Simulation summary

At the an independent-particle absorption spectrum (r²SCAN+rVV10, shifted to HSE06's gap) level, BeSn2OF4 (space group P-1, #2) shows a double refraction for 589 nm light of 0.085, a refractive index n (λ = 589 nm) of 1.96 and a calculated absorption onset offset E_onset − E_g of 0.20 eV.
In experiments on Na2PdCl4 (P4/ncc), the volume is 24.56 Å³/atom (diffraction). According to r2SCAN, Na2PdCl4 (space group P4/m, #83) has a volume per atom of 24.3 Å^3/atom.
According to HSE06, YGeSbO6 (space group P312, #149) has a formation enthalpy of -2.23 eV/atom.
At the r²SCAN+rVV10 level, Na2InAlTe4 (space group I-42m) shows a formation enthalpy of -0.77 eV/atom.
At the r²SCAN+rVV10 level, AgSbCl6 (space group R-3, #148) shows a net magnetic moment μ of 0.00 μB/atom.
According to PBEsol, Ta2ReTc (space group Fm-3m, #225) has a smallest principal value of the phonon-limited resistivity tensor at 300 K with spin-orbit coupling (SOC) of 4.91 μΩ cm, a maximum-to-minimum directional resistivity ratio including the spin-orbit interaction of 1, a Ziman electron-phonon resistivity at 77 K with SOC of 0.63 μΩ cm, a relative temperature coefficient of the electron-phonon resistivity, d(ln ρ)/dT, at 300 K with spin-orbit coupling (SOC) of 0.372 % per K, an electron transport lifetime τ_tr at 300 K (Drude model, SOC included) of 40.3 fs and a ħω_p (PBEsol+SOC) of 4.97 eV.
At the r²SCAN, harmonic level, SrMgPd (space group P4/nmm, #129) shows a lowest zone-center optical phonon frequency from r2SCAN (imaginary modes shown as negative) of 82 cm^-1, a r2SCAN maximum zone-center phonon frequency without the nonanalytic correction of 269 cm^-1, a r2SCAN frequency of the softest cell-doubling mode (imaginary shown as negative) of 41 cm^-1, a softest unstable phonon frequency calculated with the r2SCAN functional (negative, or 0 if there is none) of 0 cm^-1, a maximum phonon frequency (r2SCAN) of 277 cm^-1 and a ⟨ω_ph⟩ (r2SCAN) of 132 cm^-1.
At the r2SCAN level, Ac2MgGeO6 (space group Fm-3m) shows an effective mass of electrons of 0.47 m_e.
According to HSE06, HgCl·H2O (space group C2, #5) has a calculated energy gap of 4.03 eV.
At the optB86b-vdW level, NeTe2 (space group Pmmm, #47) shows a crystallographic density D_x of 4.66 g/cm3 and a D(E_F) of 0.458 per eV per atom.
According to r2SCAN, K3InSiS4 (space group P21, #4) has a net magnetic moment μ of 0.00 μB/atom.
At the r2SCAN level, SrLaNi4P4 (space group P4/mmm, #123) shows a G-modulus of 46 GPa and a Young's modulus of 118 GPa.
At the r²SCAN+rVV10 level, LuCI (space group C2/m) shows a volume per atom of 22.9 Å^3/atom.
At the r2SCAN level, KSn2 (space group P-3m1, #164) shows a formation enthalpy of -0.22 eV/atom.
According to r2SCAN, Nb2CSb2 (space group R-3m, #166) has a bandwidth of hyperbolic dispersion of 0.18 eV, a metric chroma (C*) of 2, a lightness in CIE L*a*b* colour space of 78, a CIE a* of 2, a CIE b* of 0.00 and a minimum plasma energy over polarizations of 1.59 eV.
At the self-consistent phonons (a learned potential corrected by r²SCAN+rVV10, on DFT's structure as the potential relaxed it when warm) level, Cs2Te2 (space group Pbam, #55) (temperature: 300) shows a minimum static SCPH frequency in the supercell at 300 K with a machine-learned potential corrected to r2SCAN of 18 cm^-1, a static-limit frequency of the lowest-lying mode that doubles the unit cell, from SCPH at 300 K with a machine-learned potential corrected to the r2SCAN level of 18 cm^-1, a static SCPH frequency of the lowest zone-center optical mode at 300 K using an r2SCAN-corrected MLIP of 27 cm^-1, a static frequency of the lowest zone-center optical phonon, if polar, at 300 K (SCPH, r2SCAN-corrected potential) of 27 cm^-1, a degree of anharmonicity at 300 K (SCPH, machine-learned potential corrected to r2SCAN+rVV10) of 0.27 and a vibrational free energy F_vib at T = 300 K (SCPH, r²SCAN-corrected ML potential) of -94.5 meV per atom.
In the lab, Bi2Te2S (R-3m) shows a band gap of 0.22 eV (polycrystal, from the Seebeck coefficient against temperature). At the r²SCAN+D4 level, tetradymite (Bi2Te2S) (space group R-3m, #166) shows a calculated smallest valence-to-conduction band separation at the same k-point of 0.68 eV.
At the phonons alone in PBEsol, at 300 K level, PdAu2Hg (space group P4/mmm, #123) shows an electron mean free path at 300 K of 34.9 nm.
At the r2SCAN level, BaNb2Si3O12 (space group P213, #198) shows a high-frequency dielectric constant of 3.42, a frequency of the lowest-lying optical mode of 56 cm^-1, a highest Γ-point phonon frequency including LO–TO splitting of 1130 cm^-1 and a Reststrahlen band width (Re ε < 0) within 770–1250 cm⁻¹ of 191 cm^-1.
At the r²SCAN+rVV10 level, MgZnGe2As4 (space group I-4, #82) shows a volume per atom of 23.4 Å^3/atom.
According to HSE06, LuTiNbO6 (space group R3) has a calculated energy gap of 4.67 eV.
According to HSE06, PbSiTeO6 (space group P312, #149) has a volume per atom of 13.1 Å^3/atom.
According to r2SCAN, YAlO3 (space group R-3c) has a net magnetic moment μ of 0.00 μB/atom.
According to r²SCAN+rVV10, MgGa2Br8 (space group P-1, #2) has a frequency of the highest optical mode at q = 0 neglecting LO–TO splitting of 307 cm^-1, a position of the strongest Raman peak of 204 cm^-1, an absolute Raman efficiency of the dominant line at wavenumbers greater than 50 cm⁻¹ of 372.9 10⁻⁹ per cm and steradian, a combined scattering efficiency of all Raman peaks above 50 cm⁻¹ (longitudinal optical phonons omitted) of 973.7 10⁻⁹ per cm and steradian and an area of the strongest Raman peak normalized to the total area above 50 cm⁻¹ (LO phonons omitted) of 38 %.